First-principles data

r2SCAN+rVV10 run on HgCdSeS in R3m, (02-21) surface finished: surface formation energy = 0.50 J m-2
PBEsol run on Sc2InC in P63/mmc finished: bulk modulus = 90 GPa
r2SCAN run on V5SiC2 in I4/mcm, (101) surface finished: surface formation energy = 3.21 J m-2
RPBE run on Fe2MnSi(110) surface in Fm-3m, slab: large finished: Ead of O using RPBE = -0.937 eV
r2SCAN+rVV10 run on antiperovskite Sr3PbO(211) surface finished: surface formation energy = 0.89 J m-2
RPA, on RPBE's structures run on YPd2Cu2Ag(011) surface in Imm2 finished: RPA adsorption energy of H = -0.56 eV, ΔE_ads of CO at the RPA level = -0.94 eV, RPA adsorption energy of H relative to that of CO = 0.39 eV
r2SCAN+rVV10 run on UTaC2 in I41/amd finished: bulk modulus = 270 GPa
the study of adsorption in BEEF-vdW (on RPBE's structures) run on TaNiB(111) surface in Cmcm finished: BEEF-vdW ensemble uncertainty in the H adsorption energy = 0.05 eV, standard deviation σ_BEEF of the binding energy of adsorbed CO = 0.17 eV, σ_BEEF-vdW(ΔE_ads(H) − ΔE_ads(CO)) = 0.13 eV
r2SCAN+rVV10 run on Ba3Ta4O12 in Im-3m finished: V/N = 13.8 Å3/atom
HSE06 run on MgCdZn2Se4 in I-42m finished: total magnetic moment per atom = 0.00 Bohr magnetons per atom
r2SCAN+rVV10 run on Hf2O in P-31m finished: shear modulus = 115 GPa, elastic modulus (E) = 288 GPa
r2SCAN run on IrAl5 in I4/mcm finished: bulk modulus = 119 GPa
LDA run on C40 CrSi2(11-20) surface, nonmagnetic calculation finished: surface formation energy = 2.46 J m-2
rev-vdW-DF2 run on ScHBr2 in P63/mmc finished: ρ = 4.45 g cm⁻³, E_hull (compound itself excluded from the hull) = -17 meV atom⁻¹
PBEsol ΔSCF, scaled to measurement run on Cs4SrH6 in R-3c finished: estimated lowest 4f→5d absorption energy of Ce³⁺ = 2.37 eV
the study of a defect in DD-RSH-CAM (with r2SCAN's lattice and size correction) run on Zn4Se3S in P-43m, interstitial O finished: DD-RSH-CAM donor ionization energy = 2.63 eV, defect acceptor ionization energy EA − EV from DD-RSH-CAM = 2.22 eV, DD-RSH-CAM depth of the defect's deepest level from the nearer band edge = 1.02 eV
r2SCAN+rVV10 run on Bi3SbS6 in P21/m finished: bulk modulus = 34 GPa
r2SCAN run on Ca2Nb2O7 in Fd-3m finished: formation energy of the most stable exchange antisite pair = 0.75 eV
r2SCAN run on Ba5(BO3)3Cl(001) surface in C2221 finished: VBM depth below vacuum = 3.71 eV
r2SCAN+U run on zircon-type ScVO4 in I41/amd finished: formation energy from the elements = -3.07 eV/atom
r2SCAN+rVV10 run on Ga2Te5 in C2/m, (20-1) surface finished: VBM depth below vacuum = 5.07 eV
r2SCAN run on ScMo2Al4 in I4/mmm finished: formation energy from the elements = -0.40 eV/atom
r2SCAN run on CaTi2N3 in Immm finished: ρ = 4.15 g cm⁻³, E_hull (compound itself excluded from the hull) = 28 meV atom⁻¹, cohesion energy = 6.02 eV/atom, total DOS at the Fermi energy = 0.42 per eV per atom
r2SCAN run on FeCoSn2 in P2/m finished: formation energy of the most stable exchange antisite pair = 0.12 eV
r2SCAN+rVV10 run on K2Pb2O3 in I213 finished: ρ = 6.17 g cm⁻³, E_hull (compound itself excluded from the hull) = -56 meV atom⁻¹, cohesion energy = 3.82 eV/atom; vs measured: density 5.98 g/cm³ (cubic)
r2SCAN+U run on CaNi(SO4)2 in C2/m, (201) surface finished: surface formation energy = 0.52 J m-2
the study of doping limits (r2SCAN, against HSE06's band edges) run on Sc3InS6 in R3 finished: n-type Fermi-level pinning position below the conduction band edge = 0.10 eV, p-type pinning energy relative to the VBM = 0.70 eV, doping limit (lesser of n-type and p-type) = 0.10 eV
r2SCAN run on LiLa2RuO6 in P21/c, (10-2) surface finished: surface formation energy = 1.05 J m-2
r2SCAN run on Ti3SiN2 in P63/mmc, (10-12) surface finished: surface formation energy = 2.02 J m-2
r2SCAN run on K2NiF4-type Ca2SiO4 finished: V/N = 10.6 Å3/atom; vs measured: Ca2SiO4 (P21/c): volume 12.38 Å³/atom (diffraction)
DD-r2SCANH with spin-orbit coupling run on Ba2La3Si3O12F in P63/m finished: DD-r²SCANH Eg(min. direct) − Eg(fundamental) = 0.00 eV
HSE06 run on HgGa4Sb4Te in R3m finished: calculated VBM–CBM gap = 0.45 eV